With PBEsol+SOC, we obtain for the (101̄0) intermetallic Ti₃Pd₄In₂ surface (space group P3̄m1) (7.7 Å slab) a magnetization M of 0.13 μ_B/atom.
With DFT-HSE06, we obtain for Zr₂V₂CuAg₃Ga₈ (space group Fmm2) a magnetization M of 0.33 μ_B/atom.
Calculations on CoPt3 (space group Pm-3m) with optB86b-vdW yield a magnetization M of 0.72 μ_B/atom. When it is measured, the saturation moment per atom is 0.7 μB.
Calculations on barium calcium ruthenium oxide (Ba₂CaRuO₆) (space group Fm3̄m) with PBEsol+SOC (remark: not the ground state) yield a magnetization M of 0.19 μ_B/atom.
Calculations on the (001) surface of Co2Ag2Cu (space group C2/m) (11.0 Å film) with HSE12s yield a magnetization M of 0.89 μ_B/atom.
Calculations on the (001) surface of cobalt indium sulfide (Co₄InS₈) (space group F4̄3m) (4.8 Å slab) with PBEsol+SOC yield a magnetization M of 0.22 μ_B/atom.
With r²SCAN-L, we obtain for intermetallic CrIr₂Rh (space group Ama2) a magnetization M of 0.21 μ_B/atom.
With DFT-HSE06, we obtain for a (101̄0)-oriented film of intermetallic MnNi₅ (~7 Å slab cut parallel to {11-20} of the hexagonal parent structure, with Pd occupying the outermost Ni sites) a magnetization M of 1.17 μ_B/atom.